Calculated properties

Compound & Space group & Case & lab value & Theory & Remark & Result \\
\hline
BaFeSn₂O₆ & No. 123 & - & - & GGA-PBEsol & - & E_form -1.5 eV per atom \\
Ti₂Mo₂CN & No. 65 & - & - & GGA-PBEsol & - & V/N 12 Å³ per atom \\
GaP & R-3m & - & GaP (F-43m): refractive index 3.31 (visible); GaP (zincblende, F-43m): electronic permittivity 9.11 (300 K, derived from refractive index data) & GGA-PBEsol & doubtful & ε∞ (isotropic average) 12.61; long-wavelength index of refraction (isotropic average) 3.550 \\
Ni2In3 & P-3m1 & +1% biaxial strain in the (0001) plane & unstrained Ni2In3 (P-3m1): a = 4.39 Å (experimental value quoted from a crystallographic compilation) & GGA-PBE & - & cell parameter a 4.476 angstrom; length of lattice vector c 5.336 angstrom; calculated density 8.283 g/cc; average nearest-neighbor distance 2.650 angstrom; distance from nickel to the closest atom in its first coordination shell 2.640 angstrom; longest Ni–neighbour distance in the first coordination sphere 2.986 angstrom \\
SiSn & No. 21 & - & - & r²SCAN & - & E_form 0.4 eV per atom \\
dicalcium nitride & No. 166 & external pressure of 3 GPa & Ca2N (R-3m) at ambient pressure: volume 24.02 Å³/atom (298 K, diffraction) & GGA-PBE & - & V/N 22 Å³ per atom \\
sodium manganese silicate & No. 31 & - & - & PBE+U & - & magnetic moment 0.6 μ_B/atom \\
iron(II) iodide & - & atomically thin sheet, strained +2.4% along both in-plane axes & - & r²SCAN & - & magnetic moment 1.3 μ_B/atom \\
WGeSi & Cmcm & +1.6% uniaxial strain along [100], other dimensions held & - & SCAN & doubtful & electronic density of states near the Fermi level (within about 0.2 eV) 0.091 states/eV per atom \\
PbSb₂Te₄ & - & atomically thin sheet & - & HSE03 & - & EA 4.2 eV \\
Ga₂Al₃P₂As₃ & No. 8 & - & - & GGA-PBE & - & calculated bandgap energy 1.5 eV \\
Ge₂BiGaTe₅ & No. 156 & ε_[11̄00] = +2%, uniaxial & - & r2SCAN+rVV10 & doubtful: the cells may differ in a second way, such as a distortion that only some of them made, so their differences needn't come from the stated change & electronic density of states near the Fermi level (within about 0.2 eV) 0.306 states/eV per atom; strain energy -1.810 meV/atom \\
sodium tetrafluoroantimonate & No. 166 & - & - & GGA-PBE & doubtful & harmonic mean of the directional hole effective masses 2.829 m_0 \\
CoCu & No. 221 & - & - & LDA & - & electronic density of states near the Fermi level (within about 0.2 eV) 0.842 states/eV per atom; avg. Fermi velocity vF 3.249 10⁵ m/s; spin polarization near the Fermi level -69.52 %; highest spin moment of any atom 1.425 μB \\
LT-TiPtGe & - & - & - & PET-OMat-S (machine-learned potential) & - & V/N 18 Å³ per atom \\
D019 Ti₃Ga & - & ε_[112̄0] = -1.5%, uniaxial & - & GGA-PBEsol & without LO-TO splitting & highest Γ-point phonon frequency 290 cm^-1 \\